DFT results

ordered Mg0.2Zn0.8O (Immm), (010) surface plane, 6.4 Å film by HISS => ionization energy 6.3 eV
Hf3VSe6Te2 (Pm), isolated sheet, 2 layers by rVV10 => magnetic moment 0.1 μB per atom
BaCoS2O8 (R-3) by DFT (r2SCAN) => largest spin moment on one atom 2.691 μB
Cs2IrClBr5 (I4mm), neutral Br monovacancy (site 1 of 2), 36-atom cell by DFT (PBEsol) => density of states within about 0.4 eV of the Fermi level 0.699 states/eV per atom, spin polarisation near the Fermi level -21.17 %, net spin moment of the cell 2.85 μB, largest spin moment on one atom 0.437 μB
La2OSe2 (Cmc21), (100) surface, 6.2 Å film by DFT (PBEsol) => ionization energy 4.4 eV
Cs2K2ZnSb2 (R-3m), Te substituting for Sb, 1 in 8 by DFT (r2SCAN) (remark: doubtful: the k-mesh, or the interpolation on it, may be too coarse) => mean distance from the doped site to its nearest neighbour 2.595 Å
Ag4SiSe4 (Cm), (010) surface plane, 8.8 Å film by vdW-DF-cx => ionization energy 5.5 eV
CaPt2AlGe (P4/nmm), neutral Ge antisite on the Al site, 30-atom cell, from the pure elements by PET-OMAD-S (machine-learned potential) => formation energy 0.5 eV
fergusonite YNbO4 (C2/c), Ba substituting for Nb, 1 in 4 by hybrid DFT (HSE06) (remark: doubtful: it includes the strain energy of another functional's geometry) => substitution energy 9.1 eV
Mg2Lu Laves phase, (10-10) surface plane, 15.4 Å film by DFT (PBEsol) => surface energy 1.0 J/m²
Hf4CN3 (C2/m), neutral Hf monovacancy (site 4 of 4), 48-atom cell, from the pure elements by DFT (r2SCAN) => formation energy 5.0 eV
Ba3AuAg3 (C2/m), (001) surface plane, 15.9 Å film by hybrid DFT (HSE06) => density of states within about 0.2 eV of the Fermi level 0.463 states/eV per atom
Na3CrO4 (I-42m) by GAM => magnetic moment 0.1 μB per atom
Cu7Si (Fm-3m), As substituting for Si, 1 in 4 by GAM (remark: doubtful: it includes the strain energy of another functional's geometry) => substitution energy 1.4 eV
TeS (C2) by r²SCAN+D3(BJ) => volume 29 Å³ per atom
LaAuAl3Ga3 (P4mm) by DFT (LDA) (remark: doubtful: it includes the strain energy of another functional's geometry) => energy of mixing from LaAuGa6 and LaAuAl6 in the P4/mmm structure -34.21 meV/atom
Ta2Ti3C5 (Immm) by DFT (PBEsol) => formation energy -0.9 eV per atom
Ti2TaRu4Al (R3m), Sc substituting for Ta, 1 in 4 by DFT (r2SCAN) => lattice constant a 4.344 Å, lattice constant c 21.30 Å, mean distance from the doped site to its 8 nearest neighbours 2.703 Å, change in volume per atom 0.041 %
ordered Cs1.5Rb0.5AgBi (Pm) by hybrid DFT (HSE06) => calculated widest gap near the Fermi level 1.330 eV, calculated gap between filled and empty levels 1.330 eV
ScZrTiNbC4 (Imma) by DFT (r2SCAN) => volume 12 Å³ per atom
Sr2SnO4 (P42/ncm), Re substituting for Sr, 1 in 8 by PBEsol0 => calculated widest gap near the Fermi level 2.571 eV, calculated gap between filled and empty levels 2.571 eV, net spin moment of the cell 3 μB, largest spin moment on one atom 2.597 μB; vs measured: undoped Sr2SnO4 (Cmce): optical gap = 4.6 eV (roughly, at an unstated temperature, by optical absorption)
LaPt2Zn2 (I4/mmm), (100) surface plane, 8.0 Å film by hybrid DFT (HSE06) => work function 3.7 eV
Ag2AuVS4 (I-42m), neutral vanadium antisite on the Au site, 32-atom cell, from the pure elements by MS0 (remark: doubtful: it includes the strain energy of another functional's geometry) => formation energy -2.7 eV
NaO2Br (P21/c), (010) surface plane, 11.3 Å film by HISS => calculated band gap 4.5 eV
ZnSnPSb (Cc), (010) surface plane, 8.4 Å film by hybrid DFT (HSE06) => ionization energy 5.2 eV
Mg4MnPd5 (P4/mmm) by SevenNet-l3i5 (machine-learned potential) (remark: not the ground state) => lowest optical phonon at the zone centre (negative if imaginary) 41.77 cm⁻¹
K2TeBr4I2 (I4/m), Bi substituting for Te, 1 in 4 by SevenNet-0 (machine-learned potential) => substitution energy -1.1 eV
ordered ZnSe0.375Te0.625 (Cm) by BEEF-vdW => calculated widest gap near the Fermi level 0.732 eV, calculated gap between filled and empty levels 0.732 eV
Mg4La2PtAg (Amm2) by PET-OMat-S (machine-learned potential) => shear modulus (Hill average) 20.67 GPa, Young's modulus (Hill average) 54.74 GPa, Poisson's ratio (Hill average) 0.324, longitudinal speed of sound in a polycrystal 3.718 km/s, transverse speed of sound in a polycrystal 1.895 km/s, elastic Debye temperature 217.8 K
MgZrCo (Cmcm), (001) surface plane, 11.9 Å film by DFT (r2SCAN) => mean distance to the nearest neighbour 2.573 Å, distance between the film's outermost nuclei 10.16 Å, shortest distance between two atoms 2.475 Å
HRhS2 (Pmn21) by DFT (LDA) => calculated smallest direct gap 0.379 eV
B3N2P (C222), neutral P monovacancy, 72-atom cell by hybrid DFT (HSE06) => calculated widest gap near the Fermi level 1.281 eV, calculated gap between filled and empty levels 1.062 eV, net spin moment of the cell 1 μB, largest spin moment on one atom 0.117 μB